Calculated properties

HfNb2CN2 [P3m1] / r²SCAN / volume: 11.2 A^3/atom
Si4Ge3C [P-43m] / GFN1-xTB (tight binding) / volume: 19.5 A^3/atom
CuGaAl [Fmmm], -1.5% biaxial strain in the (001) plane / SevenNet-l3i5 (machine-learned potential) (remark: doubtful: it relaxed to a cell whose proportions differ from the given one's by over 8%) / volume: 15.1 A^3/atom
cristobalite-type BAsO4 / GGA-PBE / volume: 12.1 A^3/atom [observed: volume = 11.26 Å³/atom (diffraction)]
Al2CS [P3m1] / PET-OMat-S (machine-learned potential) / volume: 15.7 A^3/atom
PbRuO3 [Pm-3m] / MACE-MPA-0 (machine-learned potential) / volume: 12.8 A^3/atom
TaWN2 [P3m1] / vdW-DF-C09 / volume: 12.3 A^3/atom
InCrBr3 [P2_1/c] / GGA-PBEsol / volume: 27.3 A^3/atom
V4GaS8 [F-43m], +1.2% uniaxial strain along [001] / CHGNet 0.3.0 (machine-learned potential) / volume: 17.7 A^3/atom [observed: unstrained V4GaS8 (F-43m): volume = 17.34 Å³/atom (diffraction)]
InB3N4 [P3m1] / GGA-PBEsol / volume: 7.9 A^3/atom
CsCl-type NaCl / PW91 / volume: 21.1 A^3/atom [observed: NaCl (Fm-3m): volume = 22.42 Å³/atom (295 K, diffraction)]
HfZr2GeO8 [I-4], -0.5% isotropic strain within the (001) plane / MACE-MPA-0 (machine-learned potential) / volume: 11.2 A^3/atom
HfCrN2 [P-3m1] / SevenNet-l3i5 (machine-learned potential) / volume: 10.6 A^3/atom
rock-salt TiC [Fm-3m] / GFN1-xTB (tight binding) / volume: 9.8 A^3/atom [observed: volume = 10.13 Å³/atom (diffraction)]
TiNb3Ru4 [Cmmm], under uniaxial strain of -2% in the [100] direction / GGA-PBE / volume: 15.5 A^3/atom
ScCu2InO4 [P-3m1], +2% isotropic strain within the (0001) plane / LDA / volume: 13.1 A^3/atom
InGa2AsSb2 [I-4m2] / PET-MAD-S 1.6 (machine-learned potential) / volume: 28.7 A^3/atom
Ni6In2BiSb [Pmm2], -1% isotropic strain within the (100) plane / GGA-PBEsol / volume: 15.4 A^3/atom
Y2Al3N5 [I4/mmm] / GGA-PBEsol / volume: 11.2 A^3/atom
NiCu9 [P-6m2], under uniaxial strain of -1% in the [11-20] direction / EAM (force field) / volume: 11.8 A^3/atom
NaInW2O8 [P2/c], P2/c order with 0% unlike pairs / LDA / volume: 12.0 A^3/atom [observed: NaInW2O8 (P2/c): volume = 12.27 Å³/atom (diffraction)]
calcite-type SrCO3 / PET-MAD-S 1.6 (machine-learned potential) / volume: 14.4 A^3/atom [observed: SrCO3 (Pnma): volume = 12.95 Å³/atom (diffraction)]
NbMo [Cmmm] / GGA-PBE / volume: 16.8 A^3/atom
NbP [I4_1md] / AM05 / volume: 15.5 A^3/atom
Fe2Ni [I4/mmm], relaxed from I4/mmm / r²SCAN / volume: 11.4 A^3/atom
InGa3Te4 [P3m1] / PBE+D3(BJ) / volume: 31.2 A^3/atom
In3GaSb2Bi2 [Cm] / LDA / volume: 33.5 A^3/atom
W7Mo [P-4m2], under uniaxial strain of +1.5% in the [110] direction / GFN1-xTB (tight binding) / volume: 17.9 A^3/atom
NbTiN2 [P4/mmm] / rev-vdW-DF2 / volume: 10.2 A^3/atom
Al4HfZrC5 [R3m] / GGA-PBEsol / volume: 11.8 A^3/atom
Si5C4Ge [Cm] / LDA / volume: 11.9 A^3/atom
AlW7 [P2/m] / GGA-PBEsol / volume: 15.6 A^3/atom